Simulation summary

Compound, Space group, Case, observed, Theory, Remark, Total magnetic moment per atom [Bohr magnetons per atom]
Co5Ru, No. 189, -, -, r2SCAN+rVV10, -, 1.67
manganese molybdate (MnMoO4), No. 125, -, -, hybrid DFT (HSE06), not the ground state, 0.83
Ru2Si2U, No. 139, -, -, DFT (r2SCAN), not the ground state, 0.00
Cl2F6Fe, No. 148, -, -, DFT (LDA), -, 0.22
HfZrIr2Co2In2, P-4m2, -1.6% biaxial strain in the (001) plane, -, v2-sregTM, -, 0.25
CrPb2, No. 180, -, -, LAK, -, 1.43
F6MoP, No. 148, -, -, mBJ, -, 0.38
CoNi3Al2, P4mm, -, -, optB88-vdW, -, 0.10
Mn2CoAl, F-43m, +1.5% biaxial strain in the (110) plane, "unstrained Mn2CoAl (inverse Heusler, F-43m): saturation moment per atom = 0.5 μB", N12, doubtful, 0.50
FeGeSm, No. 129, -, -, DFT-PBEsol, -, 1.92
Fe3Ge, Fm-3m, -, saturation moment per atom = 1.323 μB (saturation magnetisation), WC, -, 1.29
MnIr3Al2, P-3m1, -, -, mBEEF, -, 0.70
Al2Co4CrMn, No. 166, -, -, DFT-PBEsol, -, 0.88
CoNiPd, No. 44, -, -, DFT (r2SCAN), -, 1.01
Co6FeHf2, No. 12, biaxially strained by +3% in the (010) plane, -, DFT-PBEsol, -, 0.89
CoPd3, No. 139, -, "CoPd3 (alloy, Fm-3m): saturation moment per atom = 0.85 μB (magnetic induction)", DFT (LDA), -, 0.72